Calculated properties

Crystal  Symmetry  System  Functional  Remark  Result  measured
CaCu3Sn4O12  Im-3  substitutional S impurity at the O site (SO), 1 in 24  HISS  -  theoretical widest gap near the Fermi level 3.634 eV; theoretical gap between filled and empty levels 3.634 eV; net spin moment of the cell 6 μB; largest spin moment on one atom 0.793 μB  -
TiNiPdSiGe  Imm2  -  PET-OMat-S (machine-learned potential)  -  volume 14.8 Å³/atom  -
Bi2Si3O9  P63/m  Ge substituting for O (next to 2 Si), 1 in 18  r²SCAN  -  substitution energy 8.40 eV  -
LaCoBN  P4/nmm  -  PBEsol  -  density of states within about 0.2 eV of the Fermi level 0.288 states/eV per atom; shear modulus (Hill average) 79.01 GPa; Young's modulus (Hill average) 206.5 GPa; elastic constant C11 264.9 GPa; elastic constant C12 153.2 GPa; elastic constant C13 119.6 GPa  -
Hf2Ti2Al3  Cmmm  -  LDA  -  density of states within about 0.4 eV of the Fermi level 0.631 states/eV per atom  -
Co4Pd3Mn2  C2/m  -  r²SCAN  -  net magnetic moment 1.76 μB/atom  -
CaMg2Cu2  I4/mmm  neutral Ca-on-Cu antisite defect (CaCu), 25-atom cell  r²SCAN  -  density of states within about 0.4 eV of the Fermi level 0.489 states/eV per atom  -
LaTi2Ga4 (100)  I4/mmm  10.3 Å film  HISS  doubtful: it includes the strain energy of another functional's geometry  surface energy 1.54 J/m2  -
Ga2Al2P3As  P1  neutral As-on-P antisite defect (AsP) (site 5 of 6), 32-atom cell  MN12-SX  -  theoretical widest gap near the Fermi level 2.038 eV; theoretical gap between filled and empty levels 2.038 eV  -
InGa3N2Sb2 (010)  Cm  7.6 Å film  r²SCAN  -  mean distance to the nearest neighbour 2.124 Å; distance between the film's outermost nuclei 7.130 Å; shortest distance between two atoms 1.860 Å  -
Sc4Hf3TaN8  R-3m  substitutional S impurity at the N site (SN) (next to 3 Hf and 3 Sc), 1 in 16  TM  -  density of states within about 0.4 eV of the Fermi level 0.267 states/eV per atom  -
FrKCl2 (11-20)  R-3m  7.0 Å film  HLE16  -  ionization energy 6.57 eV  -
LuCuPbSe3  Cmcm  substitutional Cd impurity at the Lu site (CdLu), 1 in 6  r²SCAN  -  substitution energy 4.42 eV  -
NaLiBe2As2 (11-20)  P-3m1  5.7 Å film  TPSS  doubtful: it includes the strain energy of another functional's geometry  surface energy 0.76 J/m2  -
Sr2Au2Ge3  P21/m  neutral vacancy on the Ge sublattice (VGe) (3-fold site), 28-atom cell, from the pure elements  PBEsol  -  formation energy 1.09 eV  -
Ge2Sb2Se5  P-3m1  sheet, 2 layers  r2SCAN+rVV10  -  ionization energy 5.04 eV  -
ScNi2AsO6  R3  neutral vacancy on the Ni sublattice (VNi) (site 2 of 2), 40-atom cell, from the pure elements  r²SCAN  doubtful: it includes the strain energy of another functional's geometry  formation energy 2.62 eV  -
WB2 (tungsten diboride)  R-3m  (11-20) surface plane, 9.0 Å film  PBEsol  -  density of states within about 0.2 eV of the Fermi level 0.391 states/eV per atom  -
Bi2S3 (bismuth trisulfide)  P-1  neutral vacancy on the Bi sublattice (VBi) (site 3 of 3), 30-atom cell  PBEsol  doubtful  net spin moment of the cell 0.329 μB; largest spin moment on one atom 0.053 μB  -
BaSn2O3  Pca21  neutral vacancy on the O sublattice (VO) (site 2 of 3), 24-atom cell  HSE06  -  theoretical widest gap near the Fermi level 0.731 eV; theoretical gap between filled and empty levels 0.731 eV  -
Pt2PdGe4  R-3m  (10-11) surface, 10.2 Å film  HSE06  -  density of states within about 0.2 eV of the Fermi level 0.337 states/eV per atom  -
Sc2Rh5P2  P4/mmm  neutral Rh interstitial (Rh_i), 36-atom cell, from the pure elements  LAK  doubtful: it includes the strain energy of another functional's geometry  formation energy 2.96 eV  -
hawleyite (cadmium(II) sulfide)  -  -  r²SCAN  -  shear modulus (Hill average) 17.08 GPa; Young's modulus (Hill average) 46.84 GPa; elastic constant C11 72.83 GPa; elastic constant C12 54.40 GPa; elastic constant C44 25.79 GPa; Poisson's ratio (Hill average) 0.371  CdS (P63mc): shear modulus 15 GPa, Young's modulus 45 GPa, Poisson's ratio 0.364 (isotropic average of measured elastic constants)
In3P2As (100)  Pmn21  10.5 Å film  HSE06  -  surface energy 0.62 J/m2  -
HfFe2Ge (110)  Fm-3m  16.7 Å film  MACE-MPA-0 (machine-learned potential)  -  surface energy 1.76 J/m2  -
Rb2TeBr2Cl2I2  C2/m  -  r²SCAN  -  density 3.849 g/cm³; mean distance to the nearest neighbour 2.875 Å; lattice constant a 10.63 Å; lattice constant b 11.29 Å; lattice constant c 7.685 Å; β of the conventional cell 132.9 °  -
Ca4IrO6  R-3c  substitutional Ga impurity at the Ir site (GaIr), 1 in 4  r2SCAN+rVV10  -  net spin moment of the cell 4 μB; largest spin moment on one atom 0.709 μB  -
ScAg2Zn  P4mm  (110) surface, 7.0 Å film  LDA  -  density of states within about 0.2 eV of the Fermi level 0.723 states/eV per atom  -
Fe5Pt2PdNi2 (110)  Pmmm  8.5 Å film  PBEsol  -  surface energy 2.15 J/m2  -
InTaO4 (indium orthotantalate)  C2/m  -  HSEsol  -  theoretical smallest direct gap 5.652 eV  -
Sc2CrH6  Fm-3m  neutral vacancy on the H sublattice (VH), 36-atom cell  r²SCAN  doubtful: the result may have an error that comes from the set-up or the analysis  largest spin moment on one atom 0.085 μB  -
ordered Ta0.375Nb0.625N  P-6m2  -  LDA  doubtful: it includes the strain energy of another functional's geometry  formation energy -1.74 eV/atom  -